Simulation summary

compound & symmetry & system & functional & remark & result & experiment \\
\hline
GaAlN2 & P3m1 & +4.5% biaxial strain in the (0001) plane & GLLB-SC & - & calculated smallest valence-to-conduction band gap at the same k-point 3.608 eV & - \\
GeS & - & 2D form, -2.4% biaxial strain in its plane & revPBE & - & electron affinity (EA) 3.27 eV & - \\
monoclinic TiO & C2/m, #12 & -3% biaxial strain in the (001) plane & GGA-PBE & - & strain energy 26.94 meV/atom; average in-plane stress (tensile positive) -13.87 GPa & - \\
Mn5C2 & C2/c, #15 & +1.5% biaxial strain in the (001) plane & GGA-PBEsol & - & average volume per atom 8.9 Å^3/atom & unstrained Mn5C2 (C2/c): volume = 9.66 Å³/atom (298 K, diffraction) \\
TiTa2Si6 & C222, #21 & +0.8% uniaxial strain along [100] & PET-MAD-S 1.6 (machine-learned potential) & - & strain energy 0.769 meV/atom; uniaxial tensile stress (negative in compression) 2.260 GPa & - \\
Cr2O3 & R-3c, #167 & -2.25% uniaxial strain along [0001], other dimensions held & MACE-MPA-0 (machine-learned potential) & - & strain energy 5.228 meV/atom; uniaxial tensile stress (negative in compression) -7.475 GPa & - \\
CuNbO3 & R-3c, #167 & - & GGA-PBE & - & Voigt–Reuss–Hill shear modulus 52.31 GPa; Hill-averaged Young's modulus 144.8 GPa; c11 321.8 GPa; c12 179.7 GPa; c13 154.7 GPa; c33 264.5 GPa & - \\
HfSi3C4 & P3m1, #156 & - & GFN1-xTB (tight binding) & doubtful & average electron effective mass 3.31 m_0 & - \\
NiMo & P4/mmm, #123 & - & GGA-PBEsol & - & density of states within about 0.2 eV of the Fermi energy 1.062 states/eV per atom; average vF 3.896 10⁵ m/s & - \\
Cd2NF & P-3m1, #164 & - & PET-MAD-S 1.6 (machine-learned potential) & - & c11 170.9 GPa; c12 70.06 GPa; c13 52.16 GPa; c33 176.3 GPa; c44 -7.54 GPa & - \\
SnC2O6 & C2, #5 & - & MACE-MPA-0 (machine-learned potential) & - & compression modulus 83 GPa & - \\
TiPt3Se8 & C2/m, #12 & +1.2% biaxial strain in the (100) plane & r2SCAN+D3(BJ) & - & longest Ti bond length in the first coordination shell 2.587 Å; ε⊥ (normal to the (100) plane) -2.278 % & - \\
rock-salt ZrC & Fm-3m & - & GGA-PBEsol & - & density of states within about 0.2 eV of the Fermi energy 0.153 states/eV per atom; average vF 5.600 10⁵ m/s & - \\
Ga2Al3Sb4As & R3m & - & SCAN & - & calculated smallest valence-to-conduction band gap at the same k-point 0.193 eV & - \\
Cs3AgO & P63/mmc, #194 & - & MACE-MPA-0+D3(BJ) (machine-learned potential) & - & heat of formation -0.68 eV/atom & - \\
TiCo4Al & F-43m, #216 & - & EAM (force field) & without LO-TO splitting & maximum zone-center phonon frequency (no LO-TO splitting) 402 cm-1 & - \\
Ag3Sb & Pmmn, #59 & +1% biaxial strain in the (010) plane & GGA-PBE & - & average volume per atom 20.1 Å^3/atom & unstrained Ag3Sb (Pmmn): volume = 19.03 Å³/atom (diffraction) \\
YHF & F-43m, #216 & at 12 GPa & GGA-PBE & - & unit-cell parameter a 5.233 Å; mass density 5.048 g/cm³; average nearest-neighbour interatomic distance 2.266 Å; mean bond length between the Y site and its 8 nearest neighbours 2.266 Å & - \\
Cd2Zn2S3Se & P3m1, #156 & +1.2% uniaxial strain along [1-100] & PET-OMat-S (machine-learned potential) & - & average volume per atom 24.1 Å^3/atom & - \\
SnSrHf2O6 & Amm2 & - & SevenNet-0+D3(BJ) (machine-learned potential) & - & heat of formation -3.06 eV/atom & - \\
Fe3Pt4Ni5 & Pmmm, #47 & -1.2% uniaxial strain along [001] & GGA-PBEsol & - & net magnetization 1.13 μ_B/atom & - \\
InGaO3 & C2/m, #12 & - & r2SCAN meta-GGA & - & average volume per atom 11.6 Å^3/atom & InGaO3 (P63/mmc): volume = 11.42 Å³/atom (diffraction) \\
SrCa2F6 & I4/mmm, #139 & - & DFT-LDA & - & average electron effective mass 0.57 m_0 & - \\
Fe4Co5Ni & P4/mmm, #123 & - & r2SCAN meta-GGA & - & heat of formation -0.16 eV/atom & - \\